DFT results

[PBE] CrNaSe2, (11-20)-oriented slab, slab thickness of about 8 Å, indexed in the ordered cell, Na atoms nearest the surface replaced with Cu: largest spin moment on one atom = 2.894 μB
[PBE] CdMnSe2 (R3m), (11-20) surface, 8.6 Å film: largest spin moment on one atom = 4.323 μB
[PBEsol] MoO5P (P4/n), neutral Mo vacancy, 28 atoms/cell (remark: doubtful): largest spin moment on one atom = 1.332 μB
[PBEsol] monoclinic cesium hydrogen sulfate, N dopant on an O site (site 3 of 4), 1 out of 16 (remark: doubtful): largest spin moment on one atom = 0.222 μB
[PBE] manganese thiogallate (I-4): largest spin moment on one atom = 4.116 μB
[revTPSS] Ba2F2Mn2OSe2 (I4/mmm), (100)-oriented surface, t_film = 4.2 Å: largest spin moment on one atom = 4.320 μB
[PBE] ilmenite nickel titanate, (10-11)-oriented surface, t_film = 8.4 Å: largest spin moment on one atom = 1.523 μB
[PBEsol] sodium ferrite (C2/m): largest spin moment on one atom = 3.723 μB; vs measured: NaFeO2 (β, Pna21): ordered moment 4.2 μB (for Fe, 290 K)
[AM05] CoF6FeNa2 (C2/m): largest spin moment on one atom = 3.693 μB
[r2SCAN] BN2Na3 (P21/c), neutral B vacancy, 24 atoms/cell (remark: doubtful): largest spin moment on one atom = 0.568 μB
[PBEsol] tetragonal zirconia, neutral Zr vacancy, 24 atoms/cell: largest spin moment on one atom = 0.628 μB
[LDA] chromium tribromide (R-3), 2D slab, 2-layer-thick film: largest spin moment on one atom = 2.992 μB
[PBEsol+U] monoclinic Li2MnO3: largest spin moment on one atom = 2.972 μB; vs measured: ordered moment 2.345 μB (for Mn, 6 K, neutron powder diffraction)
[r2SCAN] manganese chromite (Fd-3m): largest spin moment on one atom = 4.396 μB
[PBE] AlGaN4Sc2 (I-4), neutral Ga vacancy, 32 atoms/cell: largest spin moment on one atom = 0.272 μB
[PBEsol] Cr2AsPS8, sheet: largest spin moment on one atom = 2.731 μB, energy of mixing from CrPS4 and CrAsS4 as such sheets = 3.750 meV/atom
[PBE] GdZn (Pm-3m), (110) surface, 7.7 Å film: largest spin moment on one atom = 6.862 μB
[optB86b-vdW] C2Na2Pd (P-3m1), neutral Pd-on-Na antisite, -2% biaxial epitaxial strain on (0001) (ordered-phase indexing), 30-atom simulation cell: largest spin moment on one atom = 0.307 μB
[revTPSS] Al4GaInN6 (Cm), neutral interstitial H atom, 36 atoms/cell: largest spin moment on one atom = 0.156 μB
[HSE06] Fe2O5Sr3 (Immm): largest spin moment on one atom = 3.353 μB; vs measured: ordered moment 2.76 μB (for Fe, 1.4 K, neutron powder diffraction)
[HSE06] Ba2O6RuTi (P4/mmm): largest spin moment on one atom = 1.372 μB
[HSE06] BiFeO6SbSc (R3): largest spin moment on one atom = 4.176 μB
[PBE] CaO3Sr2 (P-3m1), N dopant on an O site (next to 3 Ca and 3 Sr), biaxially strained by -2.4% in the (0001) plane ({111} in cubic notation), 8.33% replaced by nitrogen (remark: doubtful): largest spin moment on one atom = 0.514 μB
[HSE06+D3(BJ)] BC31, sheet: largest spin moment on one atom = 0.129 μB
[HSE06] CCrHf2N2 (P3m1): largest spin moment on one atom = 2.190 μB
[PBE] chromium(III) fluoride (R-3c): largest spin moment on one atom = 2.991 μB; vs measured: ordered moment 3 μB (for Cr, 4.2 K)
[rVV10] manganese phosphorus trisulfide (C2/m), 2D slab, 1-layer (remark: not the ground state): largest spin moment on one atom = 4.267 μB
[r2SCAN] antifluorite potassium oxide, N dopant on an O site, 1 out of 8 (remark: doubtful): largest spin moment on one atom = 0.643 μB
[r2SCAN+rVV10] Sn2GeSSe5, Sb substituting for Sn (next to 2 S and 4 Se) in a sheet, 1 in 6: largest spin moment on one atom = 0.091 μB
[PBEsol] Rb2MnTe2 (C2/c), neutral H interstitial, 30-atom cell (remark: doubtful: the result may have an error that comes from the set-up or the analysis): largest spin moment on one atom = 3.085 μB
[PBEsol] rock-salt lead selenide (Fm-3m), neutral Se-on-Pb antisite, 32 atoms/cell: largest spin moment on one atom = 0.000 μB
[PBEsol] HfNi2O6Ti (R3): largest spin moment on one atom = 1.522 μB